DFT results

marcasite-type As$_2$Ru, [010] axis strained uniaxially by +1%
functional: DFT (PBEsol)
unit-cell parameter a: 5.413 Å
lattice parameter b: 6.232 Å
c-axis lattice parameter: 2.966 Å
crystallographic density D$_x$: 8.329 g/cm³
average nearest-neighbour interatomic distance: 2.449 Å
shortest Ru nearest-neighbour distance: 2.449 Å
measured: As2Ru (Pnnm): a = 5.428, b = 6.183, c = 2.969 Å (diffraction, on the paper's own axes); unstrained As2Ru (anduoite (marcasite type), Pnnm): density 8.25 g/cm³

F$_2$Hg (space group Fm$\bar{3}$m, No. 225), 2.5 GPa
functional: DFT (PBEsol)
unit-cell parameter a: 5.488 Å
crystallographic density D$_x$: 9.588 g/cm³
average nearest-neighbour interatomic distance: 2.376 Å
measured: F2Hg (fluorite type, Fm-3m) at ambient pressure: a = 5.54 Å

Mg$_2$Ni$_9$O$_{13}$ (space group C2/m, No. 12)
functional: PBE+U
unit-cell parameter a: 9.763 Å
lattice parameter b: 2.916 Å
c-axis lattice parameter: 16.24 Å
conventional unit-cell parameter β: 99.30 degrees

MoN$_3$W$_2$ (space group P$\bar{6}$m2, No. 187)
functional: DFT (PBEsol)
unit-cell parameter a: 2.848 Å
c-axis lattice parameter: 8.595 Å
crystallographic density D$_x$: 13.91 g/cm³
average nearest-neighbour interatomic distance: 2.161 Å
shortest Mo nearest-neighbour distance: 2.218 Å
longest Mo–neighbour distance in the first coordination sphere: 2.218 Å